DFT results

formula	space group	system	theory	remark	computed E_g (direct) [eV]	experimental value
BeCd4Se2Te3	Cm	-2% uniaxial strain along [001]	HSE06@PBE	-	1.387	-
potassium thallium chloride (KTlCl₂)	No. 164	-	r2SCAN meta-GGA	-	4.104	-
lithium silver fluoride (LiAgF₂)	No. 8	uniaxial strain ∥ [100]: -0.8%	AM05	-	1.165	-
Ga₆Al₂TeSe₇	No. 156	pressure: 2 GPa	optB88-vdW	-	0.650	-
zinc oxide (ZnO)	No. 216	shear strain of +3.6% between the [001] and [110] directions	GW (G₀W₀@PBE)	-	1.761	unstrained ZnO (zinc blende, F-43m): band gap = 3.27 eV
tungsten molybdenum selenide (WMoSe₄)	No. 51	+2% isotropic strain within the (100) plane	HSE06@PBE	-	1.638	unstrained WMoSe4 (alloy, P63/mmc): smallest direct gap = 1.6 eV (80 K, reflectance)
Li₆NbAsO₈	No. 3	-	vdW-DF-C09	-	3.016	-
hafnium oxide (HfO₂)	No. 137	-	DFT (PBE)	-	4.689	HfO2 (monoclinic, P21/c): smallest direct gap = 5.61 eV (powder, 300 K, diffuse reflectance)
SnGeTe2	Pmn21	-	DFT (PBE)	-	0.388	-
SnGe₂Se₃	No. 12	pressure: 6 GPa	PBEsol0	doubtful: the gap is so narrow that the bands may be crossed or inverted	0.111	-
zirconium titanium oxide (ZrTiO₄)	No. 13	under biaxial strain of +2% in the (010) plane, other dimensions fixed	DFT (PBE)	-	2.764	unstrained ZrTiO4 (alloy, Pbcn): band gap = 3.65 eV (diffuse reflectance at room temperature)
scandium aluminum nitride (ScAlN₂)	No. 156	uniaxial strain ∥ [11-20]: +1.2%	GW (G₀W₀@PBE)	-	4.362	-
GaBP₂	No. 115	-	GW (G₀W₀@PBEsol)	-	1.382	-
LuScSi₂O₇	No. 5	pressure: 8 GPa	mBJ	-	6.335	-
In2GaAlSb4	Pmm2	-1.5% uniaxial strain along [010]	PBE+D3	doubtful: the gap is so narrow that the bands may be crossed or inverted	0.028	-
B1 PbSe	-	-0.8% isotropic strain within the (001) plane	GW (G₀W₀@PBE)	-	0.730	unstrained PbSe (rocksalt, Fm-3m): smallest direct gap = 0.29 eV (300 K, direct)
alpha-LiFeO2-type LiInO₂	-	-	HSE06@PBE	-	3.780	-
A-type La₂O₃	-	-	r²SCANh	-	5.215	La2O3 (C-form, Ia-3): optical gap = 5.6 eV (film, onset of strong absorption, UV absorption edge)
PbMg₅S₃Se₃	No. 8	pressure: 4 GPa	r2SCAN meta-GGA	-	2.742	-
In2GaAlAs4	P3m1	-	MS2	doubtful: the gap is so narrow that the bands may be crossed or inverted	0.100	-
SiO2	I41/amd	-	DFT-LDA	-	6.642	SiO2 (P42/mnm): optical gap = 8.75 eV (single crystal, 290 K, optical absorption threshold)
wurtzite BeO	-	shear strain of +3.38% between the [0001] and [11-20] directions	TPSS	-	7.366	unstrained BeO (P63mc): band gap = 10.4 eV
sodium strontium tantalum oxide (NaSr₂Ta₃O₁₀)	No. 123	-	B3LYP	-	4.252	-
rhombohedral BiFeO₃	-	pressure: 4 GPa	DFT (PBE)	-	1.051	-